Q: What does PBE0@PBE give for a (100)-oriented ordered Ga0.5Al0.5As surface in C2 (14.2 Å slab)?
A: The calculated direct band gap is 2.136 eV.

Experiment gives SnO2 (P42/mnm) a volume of 11.92 Å³/atom (diffraction).
Q: What does PBE+D3 give for SnO2 in P3_221?
A: The average volume per atom is 17.1 A^3/atom.